Simulation summary

Compound  Space group  Case  experimental value  Theory  Cell volume per atom [A^3/atom]
ordered Ge$_{0.25}$Si$_{0.75}$O$_2$  #150  P321 ordering, 50% unlike pairs  -  MACE-MPA-0 (machine-learned potential)  16.8
Li$_2$Zn$_2$AlSb  #160  -  -  DFT-LDA  17.6
α-Si$_3$N$_4$  -  -  volume 10.49 Å³/atom (diffraction)  PET-OMAD-S (machine-learned potential)  10.5
Sr$_2$NbZrO$_6$  #123  -  -  DFT (PBE)  14.0
InGaAlN$_3$  #156  -1.5% biaxial strain parallel to (0001)  -  MACE-MPA-0 (machine-learned potential)  12.3
ordered Cd$_{0.25}$Zn$_{0.75}$O  #8  -  -  SevenNet-0 (machine-learned potential)  13.5
SbIn  C2/m  -  SbIn (F-43m): volume 33.98 Å³/atom (diffraction)  PET-OMAD-S (machine-learned potential)  26.2
Zr$_5$SnN$_6$  #12  -  -  PET-OMat-S (machine-learned potential)  12.8